First-principles data

With DFT (PBEsol), we obtain for yttrium bismuth telluride (Y4BiTe3) (space group I4/mmm) a calculated E_gap of 0.00 eV. Calculations on CdRuTe4 (space group P2/m) with r2SCAN meta-GGA yield a net magnetic moment μ of 0.00 μ_B/atom. With HSE06 hybrid DFT, we obtain for dithallium triselenide (space group C2/c) a calculated direct gap Eg^dir of 1.36 eV and a calculated band gap with SOC of 1.01 eV. With r²SCAN+rVV10, we obtain for indium aluminum nitride (InAlN2) (space group I-42d) a density ρ of 5.58 g/cm^3, an energy above the lowest-energy combination of other phases of 31 meV per atom and an atomisation energy per atom of 4.88 eV atom⁻¹. With r2SCAN meta-GGA, we obtain for magnesium scandium iridium fluoride (Mg8ScIr7F48) (space group R-3) a bulk modulus B0 of 29 GPa. Calculations on the (010) surface of iron copper germanide (Fe2CuGe2) (space group Pmma) with r2SCAN meta-GGA yield an electron work function of 4.75 eV. With r²SCAN+rVV10, we obtain for the (100) surface of lead lanthanum selenide (PbLa2Se4) (space group I-42d) a specific surface energy of 0.62 J/m^2. With r²SCAN+rVV10, we obtain for Li2CdGeSe4 (space group Pmn21) a bulk modulus B0 of 37 GPa. Calculations on TiNi (space group P4/mmm) (no spin) with r2SCAN meta-GGA yield a volume of 13.4 Å^3/atom. Experiment gives TiNi (P21/m) a volume of 13.64 Å³/atom (diffraction). With a hydrogen-like model (on r²SCAN's band mass), we obtain for a phosphorus dopant on a magnesium site in magnesium zinc oxide (Mg3ZnO4) (space group Pm-3m) (remark: a hydrogen-like estimate) a HSE06 donor charge transition level below the conduction band minimum of 0.03 eV. Calculations on calcium titanium oxide (space group R-3) with r²SCAN+rVV10 yield a formation energy of -3.45 eV atom⁻¹. As measured, CaTiO3 (Pnma) has a formation enthalpy of -1660 kJ/mol (298 K). Calculations on La2Cu9In3 (space group Pnnm) with r2SCAN meta-GGA yield a net magnetic moment μ of 0.00 μ_B/atom. With evGW0, we obtain for Al2GeTe (space group P-4m2) a calculated E_gap of 1.31 eV. With r2SCAN meta-GGA, we obtain for Zn16TaSi15O48 (space group P1) a density ρ of 4.49 g/cm^3, an energy above the lowest-energy combination of other phases of 57 meV per atom and an atomisation energy per atom of 5.41 eV atom⁻¹. With r²SCAN, with faces that a learned potential relaxed and DFT didn't, we obtain for malayaite (CaSnSiO5) a formation energy of a 5 nm nanoparticle from MLIP-relaxed slabs (no DFT relaxation) of -2.608 eV atom⁻¹. With r²SCAN+U, we obtain for barium manganese titanium oxide (Ba2MnTiO6) (space group R-3m) an E_f(V_O) at the surface of 0.87 eV. With r2SCAN meta-GGA, we obtain for the Sc-Pd-Pt compound Sc8Pd2Pt (space group C2/m) a minimum site-exchange energy of two unlike atoms of 0.04 eV. With r²SCAN+rVV10, we obtain for mercury indium telluride (Hg2In2Te) (space group R-3m) a formation energy of -0.17 eV atom⁻¹. Calculations on PtSbP (space group Pbca) (no spin) with r²SCAN+rVV10 yield a volume of 19.3 Å^3/atom. Calculations on CsZn4(BO3)3 (space group P2/c) with r2SCAN meta-GGA yield a net magnetic moment μ of 0.00 μ_B/atom. With r2SCAN meta-GGA, we obtain for LuAuO2 (space group R-3m) a volume of 15.6 Å^3/atom. With the study of a defect (r²SCAN+rVV10, against HSE06's band edges), we obtain for an antimony dopant on a tellurium site in Na2HgSiTe4 (space group I-42m) a defect formation energy E_f (EF at midgap, most favorable chemical potentials) of 1.60 eV. With r2SCAN meta-GGA, we obtain for praseodymium cobalt iodide (Pr2Co2I) (space group P6_3/mmc) a bulk modulus B0 of 55 GPa. Calculations on yttrium iron hydride (YFeH4) (space group Cmcm) with r²SCAN+rVV10 yield a density ρ of 5.11 g/cm^3, an energy above the lowest-energy combination of other phases of 46 meV per atom and an atomisation energy per atom of 3.57 eV atom⁻¹.